compound; symmetry; case; theory; remark; result; experiment
Ca2BiVO6; Cmc21; (010) surface; r2SCAN+rVV10; about 1.5 eV less on a face of like energy; "semi-local DFT electron affinity (EA) 3.74 eV; VBM depth below vacuum (semi-local functional) 6.91 eV"; -
Ge₄Se₉; Pca2₁, No. 29; (001) face; r2SCAN+rVV10; -; surface energy 0.1 J/m²; -
Ni₂CoSc₆; I4/mcm, No. 140; -; DFT-r2SCAN; -; "largest atomic magnetic moment 0.98 μ_B; magnetisation μ0M 0.00 T; absolute spin polarisation at the Fermi level 0.00 %; E(lowest non-FM order) − E(FM) -22 meV per magnetic atom"; -
Rh₃GdB₂; P6/mmm, No. 191; -; r2SCAN+rVV10; -; "largest atomic magnetic moment 7.18 μ_B; magnetisation μ0M 1.08 T; absolute spin polarisation at the Fermi level 7 %; E(lowest non-FM order) − E(FM) 8 meV per magnetic atom"; saturation moment per atom 1.283 μB
orthorhombic GeS; -; -; r2SCAN+rVV10; -; "density ρ 4.13 g/cm^3; energy relative to competing phases 18 meV/atom; cohesive energy 3.84 eV/atom"; density 4.2 g/cm³ (orthorhombic, B16 type), cohesive energy 715 kJ/mol, or 3.71 eV per atom (heats of formation)
chalcopyrite MgSiN₂; -; -; DFT-r2SCAN; -; "density ρ 3.16 g/cm^3; energy relative to competing phases 33 meV/atom; cohesive energy 5.33 eV/atom"; MgSiN2 (Pna21): density 3.12 g/cm³ (X-ray density, X-ray powder diffraction)
Ta₆₃YN₆₄; Fm3̄m, No. 225; -; DFT-PBEsol; -; magnetic moment per atom 0.0 μ_B/atom; -
HfCa₂O₄; Pbam, No. 55; -; r2SCAN+U ΔSCF, scaled to measurement; -; estimated energy of the first Ce³⁺ 4f–5d absorption band 2.87 eV; -
Cu₂LiP₂; I4/mmm, No. 139; -; DFT-r2SCAN; -; "elongation of the equilibrium crystal shape 1.12; flatness of the equilibrium crystal shape 1; area fraction of the dominant facet family in the Wulff shape 61 %; weighted surface energy of the Wulff shape 0.73 J/m²; formation energy at a particle size of 5 nm -0.301 eV/atom; equilibrium morphology sphericity 0.92"; -
Ta₂Ti₃C₄; C2/m, No. 12; -; DFT-r2SCAN; -; V/N 12 Å3/atom; -
Cd₃PdRb; R3̄m, No. 166; -; r2SCAN+rVV10; -; "density ρ 6.29 g/cm^3; energy relative to competing phases 68 meV/atom; cohesive energy 2.02 eV/atom; density of states at the Fermi level 0.40 per eV per atom"; -
RuAs; Pnma, No. 62; -; DFT-r2SCAN; -; "largest atomic magnetic moment 0.32 μ_B; magnetisation μ0M 0.00 T; absolute spin polarisation at the Fermi level 0.00 %; E(lowest non-FM order) − E(FM) -13 meV per magnetic atom"; -
Li₂Cs₂As; R3̄m, No. 166; (0001) face; r2SCAN+rVV10; -; surface energy 0.2 J/m²; -
Ag₂Y; I4/mmm, No. 139; -; DFT-r2SCAN; -; "shear modulus μ 32 GPa; elastic modulus 85 GPa"; -
Sc₂PbO₂; I4/mmm, No. 139; -; DFT-HSE06; -; calculated band-gap energy 0.0 eV; -
AuAgCl₄; C2/c, No. 15; -; r2SCAN+D4; -; formation energy per atom -0.6 eV/atom; -
Mn₂La₂Ge₂N; C2/m, No. 12; -; DFT-r2SCAN; -; V/N 20 Å3/atom; -
beta-Ga₂O₃; -; spin polarization neglected; r2SCAN+U; -; density ρ 5.93 g/cm^3; Ga2O3 (β, C2/m): density 5.95 g/cm³
Sn₃KTe₄; Cmmm, No. 65; (010) face, same facet, different termination; r2SCAN+rVV10; -; surface energy 0.3 J/m²; -
ilmenite TiFeO₃; -; (0001) face; DFT-r2SCAN; -; ionisation energy 4.1 eV; -
Mg₂Te₃O₈; C2/c, No. 15; -; DFT-HSE06; -; calculated band-gap energy 4.8 eV; -
ordered Ga₀.₅Al₀.₅N; Pna2₁, No. 33; -; DD-r2SCANH with spin-orbit coupling; -; DD-r²SCANH direct–fundamental gap difference Eg,dir − Eg 0.00 eV; -
Ge₃₂OSe₃₁; Pm3̄m, No. 221; -; DFT-r2SCAN; -; magnetic moment per atom 0.0 μ_B/atom; -
thortveitite-type Sc₂Si₂O₇; -; -; r2SCAN+rVV10; -; magnetic moment per atom 0.0 μ_B/atom; -